Calculated properties

With DFT-PBE, we obtain for Ta2VC2 in R-3m a volume of 12.0 Å³/atom. With r2SCAN+rVV10, we obtain for beta-silver tetraiodomercurate a volume of 36.3 Å³/atom. When it is measured, the volume is 36.01 Å³/atom (diffraction). Calculations on ZrCoSi2 in Cmcm with DFT-PBE yield a volume of 14.8 Å³/atom. With DFT-PBE, we obtain for KNaMo2O6 in Fm-3m a volume of 12.1 Å³/atom. With DFT-r2SCAN, we obtain for Li2MnSe2Cl in P-3m1 a volume of 18.4 Å³/atom. With DFT-r2SCAN, we obtain for CaCu3Ge4O12 in Im-3 a volume of 9.4 Å³/atom. With DFT-r2SCAN, we obtain for ScMn4Ga8 in I4/mmm a volume of 15.1 Å³/atom. With r2SCAN+U, we obtain for K2LiMnF6 in C2/m a volume of 13.2 Å³/atom. Calculations on BiXeF9 in P1 with r2SCAN+D4 yield a volume of 16.0 Å³/atom. With DFT-r2SCAN, we obtain for Th2Ru2Sn in Cmmm (no spin) a volume of 23.4 Å³/atom. Calculations on Au3AlCl6 in C2/m with r2SCAN+rVV10 yield a volume of 22.2 Å³/atom. With DFT-r2SCAN, we obtain for NaLiSn2S5 in Ama2 a volume of 25.6 Å³/atom. Calculations on cobalt dioxide in Fd-3m with r2SCAN+U yield a volume of 10.2 Å³/atom. Experiment gives CoO2 (Cm) a volume of 10.12 Å³/atom (diffraction). With DFT-PBE, we obtain for La2MgMnO6 in I4/m a volume of 11.8 Å³/atom. With r2SCAN+rVV10, we obtain for SnBrCl in Cm a volume of 31.4 Å³/atom. Calculations on Gd2CH2 in P-3m1 with DFT-r2SCAN yield a volume of 14.6 Å³/atom. With DFT-r2SCAN, we obtain for La3Gd5Mg4Ni6 in Cm a volume of 23.5 Å³/atom. Calculations on aluminum niobate in Cmcm with DFT-PBE yield a volume of 12.2 Å³/atom. With r2SCAN+rVV10, we obtain for CaBe(OH)4 in I41/a a volume of 8.2 Å³/atom. With r2SCAN+U+rVV10, we obtain for NaMnF4 in C2/m a volume of 12.7 Å³/atom. In experiments on NaMnF4 (P21/c), the volume is 12.81 Å³/atom (diffraction). With DFT-PBE, we obtain for HfMo2 in P63/mmc a volume of 18.1 Å³/atom. In the lab, HfMo2 (Fd-3m) shows a volume of 17.97 Å³/atom (diffraction). With DFT-r2SCAN, we obtain for Na3Y2GaO6 in C2/m a volume of 12.6 Å³/atom. With DFT-r2SCAN, we obtain for cesium hexachloropalladate(IV) in Fm-3m a volume of 30.5 Å³/atom. Calculations on LiScHfO4 in P2/m with DFT-HSE06 yield a volume of 12.4 Å³/atom.